Simulation summary

formula  symmetry  case  experiment  functional  remark  computed G₀W₀ gap [eV]
Sc<sub>2</sub>TeS<sub>2</sub>  #71  -  -  G0W0 from r²SCAN  -  2.01
YVO<sub>4</sub>  #141  against: water  band gap 3.8 eV (zircon, single crystal, optical absorption and reflectance)  G0W0 from r²SCAN  -  5.21
SnIrSe  #14  -  -  G0W0 from r²SCAN  -  0.85
SiS  #36  -  -  G0W0 from r²SCAN  -  1.13
HoClF<sub>2</sub>  #62  -  -  G0W0 from r²SCAN  4f levels left out  8.73
Sb1 Si1 Te3  R-3  -  band gap 0.6 eV (powder, optical absorption edge)  G0W0 from r²SCAN  -  1.02
Bi<sub>3</sub>W<sub>2</sub>SbO<sub>12</sub>  #1  -  -  G0W0 from r²SCAN  -  3.15
orthorhombic SrPbO<sub>3</sub>  #62  -  band gap 1.76 eV (optical)  G0W0 from r²SCAN  -  1.63
Zn<sub>2</sub>P<sub>2</sub>S<sub>6</sub>  #148  -  Zn2P2S6 (C2/m): band gap 3.5 eV  G0W0 from r²SCAN  -  3.54
TlBaVO<sub>4</sub>  #62  -  -  G0W0 from r²SCAN  -  5.49
AlSiTe  #166  -  -  G0W0 from r²SCAN  -  1.79
Ag<sub>3</sub>PTe<sub>4</sub>  #31  -  -  G0W0 from r²SCAN  -  0.52